{"formula": "Cs4ZnAs2", "sg": "#166", "xc": "DFT (LDA)", "bulk modulus [GPa]": 17}
{"formula": "Pb2HfZrO6", "sg": "#1", "xc": "DFT-r2SCAN", "theoretical smallest direct gap [eV]": 3.292}
{"formula": "GdTaO4 (gadolinium tantalate)", "sg": "#13", "case": "+3% shear strain between [010] and [100]", "xc": "OFR2", "net magnetic moment [μB/atom]": 1.17, "experiment": "unstrained GdTaO4 (C2/c): saturation moment per atom = 1.147 μB (powder, saturating magnetisation at 2 K and 9 T)"}
{"formula": "Cu2HgSnSTe3", "sg": "#8", "xc": "SG4", "formation energy [eV/atom]": -0.13}
{"formula": "TiSn2S4Se2", "sg": "#164", "xc": "r²SCAN+rVV10", "formation energy [eV/atom]": -0.83}
{"formula": "ScNbO4", "sg": "F-43m", "xc": "DFT-PBEsol", "Poisson's ratio (Hill average)": 0.426, "longitudinal speed of sound in a polycrystal [km/s]": 6.840, "transverse speed of sound in a polycrystal [km/s]": 2.452, "elastic Debye temperature [K]": 272.6}
{"formula": "ZnGa2SnO6", "sg": "#164", "xc": "r²SCAN+D3(BJ)-ATM", "volume [Å³/atom]": 11.6}
{"formula": "SrCd2O3", "sg": "#65", "xc": "HSE12s", "theoretical band gap [eV]": 1.05}
{"formula": "cubic TiS2", "sg": "Fd-3m", "xc": "GFN1-xTB (tight binding)", "lowest optical phonon at the zone centre (negative if imaginary) [cm⁻¹]": 23.23}
{"formula": "Ag2Bi2O2SSe", "sg": "#99", "xc": "DFT-r2SCAN", "remark": "doubtful: it includes the strain energy of another functional's geometry", "formation energy [eV/atom]": -0.74}
{"formula": "ZnY2O4", "sg": "Fd-3m", "xc": "DFT-PBEsol", "volume [Å³/atom]": 14.0}
{"formula": "Na2SnTeO6", "sg": "R3", "case": "-1% uniaxial strain along [0001]", "xc": "MACE-MPA-0 (machine-learned potential)", "energy relative to the unstrained cell [meV/atom]": 0.353, "uniaxial stress, positive in tension [GPa]": -0.842}
{"formula": "PbSnSSe", "sg": "#10", "case": "-1.5% uniaxial strain along [100]", "xc": "GAM", "lowest optical phonon at the zone centre (negative if imaginary) [cm⁻¹]": -102.3}
{"formula": "Cd5HgSTe5", "sg": "P3m1", "xc": "PET-OMat-S (machine-learned potential)", "remark": "without LO-TO splitting", "highest zone-center phonon frequency [cm-1]": 251}
{"formula": "Ti2RhPtPb2", "sg": "#187", "xc": "DFT-r2SCAN", "lowest optical phonon at the zone centre (negative if imaginary) [cm⁻¹]": 59.32}
{"formula": "FeNi2S4", "sg": "C2/m", "xc": "r²SCAN+SOC", "remark": "doubtful", "density of states within about 0.2 eV of the Fermi level [states/eV per atom]": 0.421, "largest spin moment on one atom [μB]": 3.344, "largest orbital moment on one atom, in size [μB]": 0.044}
{"formula": "Mn2Pd3Cu", "sg": "#123", "xc": "WC", "density of states within about 0.4 eV of the Fermi level [states/eV per atom]": 0.434, "largest spin moment on one atom [μB]": 3.838}
{"formula": "InAlGe2", "sg": "P4/mmm", "case": "on the lattice of InAlSn2", "xc": "DFT-PBEsol", "density of states within about 0.2 eV of the Fermi level [states/eV per atom]": 0.430, "mean Fermi velocity [10⁵ m/s]": 9.469}
{"formula": "WAlO4", "sg": "#14", "xc": "BEEF-vdW", "density of states within about 0.4 eV of the Fermi level [states/eV per atom]": 0.501}
{"formula": "AuCuSb2Se4", "sg": "#82", "xc": "DFT-PBEsol", "remark": "doubtful: the gap is so narrow that the bands may be crossed or inverted", "theoretical smallest direct gap [eV]": 0.481}
{"formula": "MgY2ZrN4", "sg": "I-42m", "case": "on the lattice of MgIn2ZrN4", "xc": "DFT (LDA)", "theoretical band gap [eV]": 1.66}
{"formula": "YPd2Ge2", "sg": "#139", "case": "+0.5% uniaxial strain along [100]", "xc": "DFT-r2SCAN", "remark": "without LO-TO splitting", "highest zone-center phonon frequency [cm-1]": 260}
{"formula": "AgAl7", "sg": "#2", "xc": "DFT-r2SCAN", "density of states within about 0.2 eV of the Fermi level [states/eV per atom]": 0.329}
{"formula": "full-Heusler TaFe2Al", "sg": "Fm-3m", "xc": "DFT (LDA)", "theoretical smallest direct gap [eV]": 0.285}